Computed values

MnAl2O4 spinel (space group Fd-3m) / SCAN / volume: 9.8 Å³/atom
Ni2HfGa (space group Fm-3m) / AM05 / volume: 13.5 Å³/atom [lab value: volume = 13.81 Å³/atom (diffraction)]